Simulation summary

compound	symmetry	method	elastic shear modulus [GPa]	Young modulus [GPa]	observed
Cs<sub>3</sub>AgTe	Pnma, orthorhombic	r2SCAN+rVV10	4	11	-
Ni<sub>3</sub>GeSi<sub>5</sub>	P3m1, trigonal	r²SCAN	55	146	-
Co<sub>5</sub>O<sub>8</sub>	P-3m1, trigonal	r2SCAN+U+rVV10	60	153	-
Ca<sub>2</sub>Nb<sub>3</sub>Ge<sub>4</sub>	Pnma, orthorhombic	r²SCAN	63	159	-
Al<sub>7</sub>Te<sub>8</sub>I<sub>3</sub>Cl<sub>2</sub>	P1, triclinic	r2SCAN+D4	12	30	-
Mg2GeO4	Imma	r2SCAN+rVV10	101	251	Mg2GeO4 (spinel, Fd-3m): shear modulus = 110 GPa (single crystal, 298 K)
Sr<sub>3</sub>As<sub>4</sub>	Fdd2, orthorhombic	r2SCAN+rVV10	26	65	-
Mo<sub>2</sub>Zn	P2<sub>1</sub>/m, monoclinic	r²SCAN	88	229	-
RhPtGe4	P4/mmm	r²SCAN	23	66	-
zinc(II) selenide	P-3m1, trigonal	r²SCAN	9	24	ZnSe (F-43m): shear modulus = 28.9 GPa (polycrystal, ultrasonic pulse-echo overlap); ZnSe (zincblende, F-43m): Young's modulus = 67 GPa
Ta3CdP2S2	P-62m	r²SCAN	45	117	-
La8AuTa7O32	P1	r²SCAN	71	182	-
SiH<sub>2</sub>S	Amm2, orthorhombic	r2SCAN+rVV10	10	26	-
Sr2Sc7Hf2In3C3O2	P4mm	r²SCAN	52	128	-
B14As3P11	P3m1	r2SCAN+rVV10	166	373	-
LiCu	P4/nmm, tetragonal	r2SCAN+rVV10	17	44	-